Calculated properties

compound  space group  case  functional  remark  result  expt.
hcp Ru  P63/mmc  +3% uniaxial strain along [11-20], other dimensions held  r²SCAN  -  softest optical mode frequency at q = 0 (negative if unstable) 188.1 cm⁻¹  -
rhombohedral GaAl₂B₂Sb₅  R3m, rhombohedral  -  TPSS  doubtful: it includes the strain energy of another functional's geometry  E_form 0.24 eV atom⁻¹  -
tetragonal TaZr₂CN₂  I4mm, tetragonal  -  GGA-PBEsol  -  density of states within about 0.2 eV of the Fermi energy 0.285 states/eV per atom; VRH shear modulus G 170.5 GPa; Young's modulus (Voigt–Reuss–Hill average) 425.5 GPa; single-crystal elastic constant C11 493.6 GPa; single-crystal elastic constant C12 242.8 GPa; single-crystal elastic constant C13 110.7 GPa  -
perovskite strontium ferrate(IV)  -  +3% [001] uniaxial strain  r²SCAN  without LO-TO splitting  ω_max(Γ) 543 cm⁻¹  unstrained SrFeO3 (cubic perovskite, Pm-3m): highest zone-centre phonon = 559 cm⁻¹ (300 K, far-infrared ellipsometry)